Computed values

[PET-MAD-S 1.6 (machine-learned potential)] Sn7Se5Te2 (R-3m), on the lattice of Pb7Se5Te2 (remark: without LO-TO splitting): highest phonon wavenumber at q = 0 (without LO–TO splitting) = 142 1/cm
[DFT-PBEsol] La2PtSe (R-3m): product of resistivity and electron mean free path in the ab plane = 25.82 10⁻¹⁶ Ω m², out-of-plane (c-axis) ρλ product = 65.94 10⁻¹⁶ Ω m², ν (Hill average) = 0.333, polycrystalline P-wave velocity = 3.579 km/s, shear sound speed (polycrystalline) = 1.792 km/s, Debye temperature derived from elastic moduli = 198.6 K
[optB88-vdW] LiAg2NbS4 (lithium silver niobium sulfide) (P-42m, #111): E_f = -0.81 eV per atom
[DFT-PBEsol] bixbyite In2O3 (Ia-3, #206), ε_biax = +2.4% in the (001) plane (remark: without LO-TO splitting): highest phonon wavenumber at q = 0 (without LO–TO splitting) = 578 1/cm [measured: In2O3 (Ia-3): highest zone-centre phonon 636 cm⁻¹ (at 10 K, by Raman spectroscopy, on a single crystal)]
[PET-OMat-S (machine-learned potential)] intermetallic BeCu2 (I4/mmm, #139): elastic stiffness constant C44 = 104.7 GPa, ν (Hill average) = 0.324, polycrystalline P-wave velocity = 5.505 km/s, shear sound speed (polycrystalline) = 2.810 km/s, Debye temperature derived from elastic moduli = 429.9 K
[DFT-PBEsol] HfTa3N4 (hafnium tantalum nitride) (Pmmm, #47): volume per atom = 10.7 Å^3/atom
[optPBE-vdW] intermetallic MgPtCuIn (F-43m, #216): wavenumber of the lowest-lying optical phonon at the Brillouin zone centre (negative if imaginary) = 81.79 1/cm
[MACE-MPA-0 (machine-learned potential)] HfSeH2 (R3m, #160): E_f = -0.81 eV per atom
[DFT (r2SCAN)] VMoSi3Ge (Cm) (remark: without LO-TO splitting): highest phonon wavenumber at q = 0 (without LO–TO splitting) = 404 1/cm
[hybrid DFT (HSE06)] BaSrSe2O6 (R-3), +1% uniaxial strain along [1-100]: calculated band gap = 5.66 eV
[r²SCAN+D3(BJ)] Na2RbRhCl6 (sodium rubidium rhodium chloride) (R3, #146): E_f = -1.64 eV per atom
[hybrid DFT (HSE06)] Au2Te2Se (C2/m, #12) (remark: without LO-TO splitting): highest phonon wavenumber at q = 0 (without LO–TO splitting) = 138 1/cm
[hybrid DFT (HSE06)] CsRbAu2Br2F4 (Cm, #8) (remark: doubtful): me* = 6.59 m_e
[r²SCAN+rVV10] Ba4SnSiTe8 (Pm, #6): hole conductivity effective mass (directional harmonic mean) = 0.325 m_e
[DFT-PBEsol] HgZn3Se2Te2 (R3m): E_f = -0.39 eV per atom
[hybrid DFT (HSE06)] HgCdSe2 (Cm), at 4 GPa: calculated direct gap Eg,dir = 0.777 eV
[DD-RSH-CAM] h-BN (P6_3/mmc, #194), uniaxially strained by +1% along [11-20], zero transverse strain: calculated direct gap Eg,dir = 7.016 eV [measured: BN (hexagonal (layered), P63/mmc): smallest direct gap 6.42 eV (film, 300 K, photocurrent excitation spectroscopy)]
[DFT-PBEsol] KRbNaInF6 (F-43m, #216): volume per atom = 16.1 Å^3/atom
[SevenNet-0 (machine-learned potential)] ScSbSe (P4/nmm): elastic stiffness constant C44 = 18.06 GPa, ν (Hill average) = 0.303, polycrystalline P-wave velocity = 4.123 km/s, shear sound speed (polycrystalline) = 2.192 km/s, Debye temperature derived from elastic moduli = 249.8 K
[r²SCAN+SOC] FrBa2F5 (I4/mmm): me* = 0.46 m_e
[hybrid DFT (HSE06)] RhPd5 (P4/mmm), -1% biaxial strain in the (100) plane: wavenumber of the lowest-lying optical phonon at the Brillouin zone centre (negative if imaginary) = 63.80 1/cm
[hybrid DFT (HSE06)] RuIr3 (Pmmm) (remark: doubtful: it includes the strain energy of another functional's geometry): E_f = -0.03 eV per atom
[MACE-MPA-0 (machine-learned potential)] InB4NAs4 (R3m, #160), ε_biax = -1.2% in the (10-10) plane: strain energy per atom = 2.930 meV per atom, average in-plane stress (tensile positive) = -2.736 GPa
[HSEsol] AgInS2 (P-4m2): volume per atom = 23.8 Å^3/atom [measured: AgInS2 (R-3m): volume 19.76 Å³/atom (diffraction)]